formula & space group & system & functional & result & lab value \\
\hline
cubic GaSb & - & - & DFT-LDA & shear modulus (VRH average) 34.59 GPa; polycrystalline Young's modulus (Hill) 86.05 GPa; elastic constant C$_{11}$ 88.81 GPa; elastic constant C$_{12}$ 39.64 GPa; elastic constant C$_{44}$ 43.47 GPa; Poisson's ratio (Hill) 0.244 & shear modulus 34.2 GPa (isotropic average of measured elastic constants), Young's modulus 76 GPa (sphalerite), C11 88.4 GPa (at 298 K, from ultrasonic wave velocities), C12 40.26 GPa (zincblende, 298 K), C44 43.22 GPa (zinc blende, single crystal, 296 K, ultrasound), Poisson's ratio 0.248 (isotropic average of measured elastic constants) \\
YF$_3$ & No. 221 & - & PET-MAD-S 1.6 (machine-learned potential) & shear modulus (VRH average) 29.32 GPa; polycrystalline Young's modulus (Hill) 78.45 GPa; elastic constant C$_{11}$ 209.2 GPa; elastic constant C$_{12}$ 16.34 GPa; elastic constant C$_{44}$ 9.27 GPa; Poisson's ratio (Hill) 0.338 & - \\
Ge2C & Fd-3m & - & GGA-PBE & shear modulus (VRH average) 28.13 GPa; polycrystalline Young's modulus (Hill) 72.97 GPa; elastic constant C$_{11}$ 96.28 GPa; elastic constant C$_{12}$ 41.66 GPa; elastic constant C$_{44}$ 28.70 GPa & - \\
ordered BaHf$_{0.5}$Ti$_{0.5}$O$_3$ & No. 225 & - & SevenNet-l3i5 (machine-learned potential) & shear modulus (VRH average) 95.25 GPa; polycrystalline Young's modulus (Hill) 238.3 GPa; elastic constant C$_{11}$ 282.6 GPa; elastic constant C$_{12}$ 98.10 GPa; elastic constant C$_{44}$ 97.31 GPa; Poisson's ratio (Hill) 0.251 & - \\
ordered Hg$_{0.5}$Zn$_{0.5}$S & No. 156 & - & Stillinger-Weber (force field) & shear modulus (VRH average) 28.09 GPa; polycrystalline Young's modulus (Hill) 76.07 GPa; elastic constant C$_{11}$ 130.3 GPa; elastic constant C$_{12}$ 67.37 GPa; elastic constant C$_{13}$ 63.93 GPa; elastic constant C$_{33}$ 130.1 GPa & - \\
zinc-blende ZnS & F-43m & - & GGA-PBEsol & shear modulus (VRH average) 34.54 GPa; polycrystalline Young's modulus (Hill) 90.64 GPa; elastic constant C$_{11}$ 108.2 GPa; elastic constant C$_{12}$ 66.45 GPa; elastic constant C$_{44}$ 48.40 GPa & shear modulus 33 GPa (cubic, 293 K, polycrystal average from single-crystal data), Young's modulus 75 GPa (zincblende), C11 104.6 GPa (single crystal, 300 K), C12 62.7 GPa (zinc blende), C44 43.6 GPa (sphalerite, single crystal, 298 K) \\
Sc2GaN3 & P-3m1 & on the lattice of Sc2AlN3 & SevenNet-0 (machine-learned potential) & shear modulus (VRH average) 111.9 GPa; polycrystalline Young's modulus (Hill) 292.8 GPa; elastic constant C$_{11}$ 404.9 GPa; elastic constant C$_{12}$ 188.9 GPa; elastic constant C$_{13}$ 169.7 GPa; elastic constant C$_{33}$ 420.5 GPa & - \\
Sc2GeTiO7 & Cm & - & MACE-MPA-0 (machine-learned potential) & shear modulus (VRH average) 51.17 GPa; polycrystalline Young's modulus (Hill) 136.5 GPa; Poisson's ratio (Hill) 0.334; speed of sound (longitudinal, polycrystalline) 7.456 km/s; polycrystalline transverse sound velocity 3.724 km/s; Debye temperature derived from elastic moduli 526.5 K & - \\